Calculated properties

Task: estimate the r²SCAN result for Cl₂Cs₂ORb₂ (space group I4/mmm, no. 139).
Answer: enthalpy of formation -1.7 eV per atom

Q: What does r²SCAN give for the lithium calcium cobalt fluoride LiCaCoF₆ (space group P-31c, no. 163)?
A: The mass density is 3.47 g/cm^3, the energy above the lowest-energy combination of other phases is -4 meV/atom and the E_coh per atom is 4.62 eV per atom.

Task: estimate the r2SCAN+rVV10 result for KBi2CuS4 (space group Cmc21).
Answer: magnetic moment per atom 0.0 Bohr magnetons per atom

Task: estimate the HSEsol result for the cadmium gallium aluminum sulfide CdGaAlS₄ (space group P222, no. 16).
Answer: theoretical minimum direct band gap 3.12 eV, mass density 3.63 g/cm^3 and energy above the lowest-energy combination of other phases 33 meV/atom

Measurements on Ba3Nb2O8 (R-3m) find a volume of 17.29 Å³/atom (diffraction).
Task: estimate the r²SCAN result for palmierite-type Ba₃Nb₂O₈.
Answer: volume per atom 17 Å³ per atom

Q: What does r2SCAN+rVV10 give for the rubidium gadolinium fluoride Rb₃GdF₆ (space group P2₁/c, no. 14)?
A: The mass density is 4.23 g/cm^3, the energy above the lowest-energy combination of other phases is 35 meV/atom and the E_coh per atom is 4.75 eV per atom.

Task: estimate the HSE result for the thallium mercury oxide Tl₂Hg₃O₄ (space group C2/c, no. 15).
Answer: theoretical minimum direct band gap 1.81 eV

When LiZnSb (GaGeLi type, P63mc) is measured, the density is 5.222 g/cm³.
Task: estimate the GGA-PBE result for the lithium zinc antimonide LiZnSb (space group P6₃mc, no. 186).
Answer: mass density 5.16 g/cm^3 and E_coh per atom 2.18 eV per atom

Q: What does r2SCAN+U give for the lithium chromium fluoride Li₄Cr₃F₁₂ (space group P-1, no. 2)?
A: The theoretical minimum direct band gap is 1.23 eV.

Q: What does r²SCAN give for cubic F₆KLuRb₂?
A: The mean energy of the filled rubidium p states is -8.58 eV and the energy gap from the top of the Rb p band up to the bottom of the F p band is 5.88 eV.

Task: estimate the GGA-PBEsol result for heazlewoodite (Ni₃S₂).
Answer: magnetic moment per atom 0.0 Bohr magnetons per atom

Q: What does LDA give for F₁₁PPb₂Sr (space group P1, no. 1)?
A: The enthalpy of formation is -3.0 eV per atom.

Q: What does r²SCAN give for K₂O₁₀S₃ (space group C2, no. 5)?
A: The mass density is 2.37 g/cm^3 and the E_coh per atom is 4.23 eV per atom.

Q: What does r²SCAN give for MnTcO4 (space group Pnc2)?
A: The volume per atom is 10 Å³ per atom.

Task: estimate the r²SCAN result for LaNO₂V (space group C2, no. 5).
Answer: volume per atom 12 Å³ per atom

Task: estimate the HSE result for Na3ReN3 (space group Cmcm).
Answer: theoretical band gap 0.0 eV

Task: estimate the GGA-PBE result for Pr₂Zn₁₇ intermetallic (space group R-3m, no. 166) (remark: 4f moments left out).
Answer: magnetic moment per atom 0.0 Bohr magnetons per atom

Q: What does DD-r2SCANH with spin-orbit coupling give for the sodium lanthanum oxide NaLaO₂ (space group I4₁/amd, no. 141)?
A: The theoretical band gap is 5.9 eV.

Q: What does r2SCAN+rVV10 give for F₄LiO₂Re (space group P-42₁m, no. 113)?
A: The mass density is 5.29 g/cm^3, the energy above the lowest-energy combination of other phases is -31 meV/atom and the E_coh per atom is 4.81 eV per atom.

Task: estimate the GGA-PBE result for AcSbTe (space group Pnma, no. 62).
Answer: enthalpy of formation -1.2 eV per atom

Q: What does r²SCAN give for LiCoCl3 (space group R3c)?
A: The enthalpy of formation is -1.4 eV per atom.

Q: What does r²SCAN give for Pd₂InGa intermetallic (space group P2₁, no. 4)?
A: The volume per atom is 16 Å³ per atom.

As measured, TlCrS2 (R3m) has a volume of 19.80 Å³/atom (diffraction).
Task: estimate the r2SCAN+rVV10 result for the thallium chromium sulfide TlCrS₂ (space group R3m, no. 160).
Answer: volume per atom 20 Å³ per atom

Task: estimate the DD-r2SCANH with spin-orbit coupling result for Cl₂Cs₃I (space group P4/mmm, no. 123).
Answer: Eg^dir − Eg (DD-r2SCANH) 0.00 eV

Q: What does G0W0 from r2SCAN, before the exciton give for vacancy-ordered double perovskite Cl₆Rb₂Sn?
A: The theoretical G0W0 band gap without excitonic effects is 5.52 eV.

Experimentally, RbMnCl3 (phase not stated) has an ordered moment of 3.9 μB (for Mn, 4.2 K, from (100)+(003)+(101) magnetic lines, neutron diffraction).
Task: estimate the r2SCAN+U result for hexagonal RbMnCl3 (space group P63/mmc).
Answer: largest atomic magnetic moment 4.46 Bohr magnetons, saturation magnetic polarisation Js 0.00 T and energy of the lowest non-ferromagnetic order relative to the ferromagnetic state -33 meV per magnetic atom

Task: estimate the r2SCAN+U result for the cesium thallium manganese chloride CsTlMnCl₆ (space group F-43m, no. 216).
Answer: volume per atom 30 Å³ per atom

Task: estimate the GGA-PBE result for the potassium chromium oxide KCrO₂ (space group R3m, no. 160).
Answer: largest atomic magnetic moment 2.39 Bohr magnetons, saturation magnetic polarisation Js 0.00 T and energy of the lowest non-ferromagnetic order relative to the ferromagnetic state -30 meV per magnetic atom

Task: estimate the GGA-PBE result for Li₇Sn intermetallic (space group R-3m, no. 166).
Answer: volume per atom 19 Å³ per atom

Task: estimate the r2SCAN+rVV10 result for Bi4Th3O11I2 (space group Cm).
Answer: theoretical band gap 1.8 eV

Q: What does PBEsol against the same mixture give for the magnesium beryllium sulfide MgBe₄S₅ (space group I-4, no. 82) (compare: mixture)?
A: The ΔE vs. competing-phase mixture (PBEsol) is 54 meV/atom.

Task: estimate the r2SCAN+rVV10 result for Mn₅FeAl₂ intermetallic (space group P-4m2, no. 115).
Answer: mass density 5.98 g/cm^3, E_coh per atom 3.88 eV per atom and Fermi-level density of states 0.43 per eV per atom